Calculated properties

We ran HSE06 on LiNbO3-type LiTaO3 and found that its volume per atom is 11 Å3/atom. Measurements on it find a volume of 10.56 Å³/atom (diffraction).